Simulation summary

At the DFT (r2SCAN) level, the (110) face of ordered NaCd$_{0.5}$Zn$_{0.5}$Br$_{2}$ (I$\bar{4}$2m) shows a surface energy of 0.07 J/m². At the DFT (r2SCAN) level, Co3 F4 O2 (P4$_{2}$/mnm) shows a largest atomic moment of 2.81 μB, a magnetisation of 0.00 T and a lead of parallel spins over the best other order of -92.4 meV per magnetic atom. According to DFT (r2SCAN), O5 Si2 Zn1 (Pc) has a density of 3.11 g/cm³, an energy above competing phases of 19 meV/atom and a cohesive energy of 5.80 eV/atom. According to DFT (r2SCAN), Al2 Fe1 Mg1 (Cmcm) has a density of 3.45 g/cm³, a cohesive energy of 3.40 eV/atom and a states at Fermi level of 0.434 per eV per atom. At the DFT (r2SCAN) level, Mn1 Si2 Zr1 (Immm) shows a magnetic moment of 0.00 μB per atom. According to r2SCAN+rVV10, the (201) face of Au2 Ba4 Bi1 Sb1 (P4/mmm) has a surface energy of 0.61 J/m². According to DFT (r2SCAN), Al1 B1 Be1 O6 Zr1 (P$\bar{1}$) has a density of 4.56 g/cm³, an energy above competing phases of 15 meV/atom and a cohesive energy of 6.82 eV/atom. According to DFT (r2SCAN), Ge5 Ti1 (I4/mcm) has a magnetic moment of 0.00 μB per atom. At the r2SCAN+U level, Cu2 O3 Pb1 (C2/c) shows a largest atomic moment of 0.65 μB, a magnetisation of 0.00 T and a lead of parallel spins over the best other order of -10 meV per magnetic atom. At the r2SCAN+U+rVV10 level, Ni2 O6 Ru1 Sn1 (R$\bar{3}$m) shows a largest atomic moment of 1.61 μB, a magnetisation of 0.00 T, a size of the spin polarisation at Fermi level of 0.00 % and a lead of parallel spins over the best other order of -27 meV per magnetic atom. At the DFT (r2SCAN) level, Cu4 O4 Zr1 (P$\bar{1}$) shows a magnetic moment of 0.00 μB per atom. According to DFT (r2SCAN), Fe1 Nb2 (Imma) has a bulk modulus of 165 GPa. According to DFT (r2SCAN), O4 Tc1 Ti1 (P$\bar{4}$2$_{1}$m) has a theoretical band gap of 0.91 eV. At the DFT (r2SCAN) level, C2 Ta1 W1 (R$\bar{3}$m) shows a shear modulus of 215 GPa and a Young's modulus of 539 GPa. At the r2SCAN+U+rVV10 level, As4 F25 Fe2 H3 O2 (Pmc2$_{1}$) shows a formation energy of -2.17 eV per atom. At the DFT (r2SCAN) level, the (011) surface of K3LiGe4 (Pnma) shows a surface energy of 0.36 J/m². According to DFT (r2SCAN), As1 Cu1 Mg1 (Pnma) has a formation energy of -0.43 eV per atom. At the r2SCAN+rVV10 level, La2Pu3 (I4/mmm) shows a density of 12.13 g/cm³, an energy above competing phases of 22 meV/atom, a cohesive energy of 3.89 eV/atom and a states at Fermi level of 1.64 per eV per atom. According to hybrid DFT (HSE06), Fr6 S1 Te2 (Pnma) has a theoretical band gap of 2.19 eV. According to DFT (r2SCAN), the (101) surface of Mo2Si (I4/mcm) has a surface energy of 2.46 J/m². At the r2SCANh level, CaFe8In4V2O24 (P-3m1) shows a density of 5.10 g/cm³ and an energy above competing phases of 39 meV/atom. At the DFT (r2SCAN) level, double perovskite NaLa$_{2}$RuO$_{6}$ shows a volume of 13.3 Å³ per atom. As measured, it has a volume of 13.24 Å³/atom (diffraction). According to DFT (r2SCAN), O8 Ru3 (R3) has a bulk modulus of 100 GPa. At the r2SCAN+rVV10 level, GaMoTe2 (F-43m) shows a magnetic moment of 0.00 μB per atom. According to DFT (r2SCAN), Mg1 O3 Zn2 (Immm) has a magnetic moment of 0.00 μB per atom. According to r2SCAN+rVV10, As3 Au1 Th4 (I4/mmm) has a bulk modulus of 106 GPa. According to r2SCAN+D4, rhombohedral Sb (R-3m) has a formation energy of 0.00 eV per atom. As measured, Sb (amorphous, IV, explosive) has a formation enthalpy of 2.54 kcal/mol (298 K, relative to crystalline Sb III). At the HSE06+D3 level, O5 Pd1 Te2 (P$\bar{4}$2$_{1}$m) shows a formation energy of -0.78 eV per atom. According to DFT (r2SCAN), CuMgAuO2 (Amm2) has a density of 9.05 g/cm³, an energy above competing phases of 41 meV/atom, a cohesive energy of 4.40 eV/atom and a states at Fermi level of 0.14 per eV per atom. At the r2SCAN+U level, Cr1 O4 W1 (P$\bar{4}$2$_{1}$m) shows a density of 7.75 g/cm³ and an energy above competing phases of -24 meV/atom. According to DFT (r2SCAN), Cr1 Hf3 N5 (P2$_{1}$/m) has a theoretical least direct gap of 1.57 eV. At the DFT (r2SCAN) level, Cs4 Si1 Te4 (P$\bar{4}$3n) shows a density of 4.00 g/cm³, an energy above competing phases of -22 meV/atom and a cohesive energy of 2.89 eV/atom.